Crystal  Space group  Case  Method  Remark  Result  lab value
Li3Ag3Cl5Br  P3m1  -  r2SCAN meta-GGA  doubtful: it includes the strain energy of another functional's geometry  formation energy -1.31 eV atom⁻¹  -
rock salt rubidium fluoride  Fm3̄m, No. 225  under biaxial strain of -2% in the (110) plane  HSE06@PBE  -  computed E_g^dir 7.699 eV  unstrained RbF (rock salt, Fm-3m): band gap 10.3 eV (mostly low-temperature values)
Zn₂BVO₆  R3, No. 146  -  PET-OMat-S (machine-learned potential)  -  G_H 49.43 GPa; modulus of elasticity (Hill average) 131.4 GPa; C11 256.8 GPa; C12 109.4 GPa; C13 59.26 GPa; C33 204.7 GPa  -
NbTaN₂  P6̄, No. 174  -4.5% axial strain along [0001] at fixed cross-section  DFT (PBE)  -  DOS near E_F (about ±0.4 eV) 0.113 states/eV per atom; E(ε) − E(0) 52.12 meV atom⁻¹; stress along the uniaxial loading direction (positive for tension) -33.48 GPa  -
NbTaHfC₃  P3m1, No. 156  -3% axial strain along [0001] at fixed cross-section  DFT (PBEsol)  -  computed band-gap energy 0.00 eV  -
Al₂SeS  R3m, No. 160  (0001) biaxial strain, ε_∥ = +2.4%, ε_⊥ = 0  PET-OMAD-S+D3(BJ) (machine-learned potential)  -  E(ε) − E(0) 9.616 meV atom⁻¹; average in-plane normal stress (+ tensile, − compressive) 2.781 GPa  -
B31 nickel monosilicide  -  -  DFT-LDA  -  volume 11.5 Å³/atom  volume 12.15 Å³/atom (diffraction)
Cu₃Ru  P4/mmm, No. 123  +4.5% shear deformation between [110] and [001]  vdW-DF  -  DOS near E_F (about ±0.2 eV) 0.873 states/eV per atom; mean Fermi speed 3.966 10⁵ m/s; E(ε) − E(0) 6.248 meV atom⁻¹; shearing stress 3.372 GPa  -
In₃PAs₂  Pmm2, No. 25  under biaxial strain of -1% in the (001) plane  r2SCAN meta-GGA  -  minimum optical phonon frequency ω_min at the Γ point (imaginary modes negative) 41.06 cm⁻¹  -
SnSb2Te4  -  sheet  HSE06@PBE  -  computed E_g^dir 0.926 eV  -
Al₁₀WNb  P312, No. 149  under biaxial strain of +2% in the (0001) plane  r2SCAN meta-GGA  doubtful  DOS near E_F (about ±0.4 eV) 0.279 states/eV per atom  -
beta-tin nitride  P6₃/m, No. 176  -  PET-MAD-S 1.6 (machine-learned potential)  -  C44 30.80 GPa; ν (Hill average) 0.367; empirically estimated Vickers hardness 5.097 GPa; longitudinal wave speed c_L in a polycrystal 5.242 km/s; polycrystalline transverse sound velocity 2.405 km/s; elastic Debye temperature θ_D 315.3 K  Sn3N4 (Fd-3m): nanoindentation hardness 13 GPa (polycrystal, load 0.003 N, nanoindentation)
CuO₄I  I4̄2m, No. 121  lattice parameters set to AgO₄I values  revPBE+D3(BJ)  doubtful  DOS near E_F (about ±0.2 eV) 0.317 states/eV per atom  -
4H-SnS2  P63mc  -1.6% biaxial strain in the (0001) plane  HSE06 hybrid DFT  -  computed band-gap energy 2.03 eV  unstrained SnS2 (4-layer polytype, P63mc): band gap 2.22 eV (optical absorption)
As2RuFeO6  R3m  -  PET-OMat-S (machine-learned potential)  -  minimum optical phonon frequency ω_min at the Γ point (imaginary modes negative) -27.65 cm⁻¹  -
tetragonal zirconia  -  -  revPBE  -  volume 11.8 Å³/atom  volume 11.13 Å³/atom (diffraction)